Task: estimate the DFT-r2SCAN result for CaBeO2 (space group Pna21).
Answer: formation energy -2.93 eV per atom

Task: estimate the DFT-r2SCAN result for KNb2F6 (space group Cc, No. 9).
Answer: largest altermagnetic splitting 0.14 eV, mean altermagnetic splitting 0.018 eV and lead of the best altermagnetic order over the best other 0.0 meV per magnetic atom

Task: estimate the r²SCAN+rVV10 result for MnTe (space group P4/nmm).
Answer: density 5.27 g/cm³, energy above competing phases -135 meV/atom and cohesive energy 3.55 eV/atom
Measurements on MnTe (P63/mmc) find a cohesive energy of 585 kJ/mol (heats of formation). Measurements on MnTe (hexagonal, P63/mmc) find a density of 6 g/cm³ (298 K).

Q: What does r²SCAN+rVV10 give for Li2SnTe2 (space group P-3m1, No. 164)?
A: The magnetic moment is 0.00 μB per atom.

Task: estimate the r²SCAN+rVV10 result for Hf2IBr3 (space group Pmn21).
Answer: density 7.45 g/cm³, energy above competing phases 82 meV/atom and cohesive energy 4.38 eV/atom

Task: estimate the r²SCAN+D4 result for silver hexathiohypodiphosphate (space group P312, No. 149).
Answer: formation energy -0.23 eV per atom

Task: estimate the r²SCAN+U result for NaMoO2 (space group P-1).
Answer: formation energy -1.78 eV per atom

Task: estimate the r²SCAN+rVV10 result for orthorhombic antimony(III) oxide (space group Pccn, No. 56).
Answer: bulk modulus 33 GPa
Experiment gives Sb2O3 (Pccn) a bulk modulus of 27 GPa (powder, high-pressure X-ray diffraction).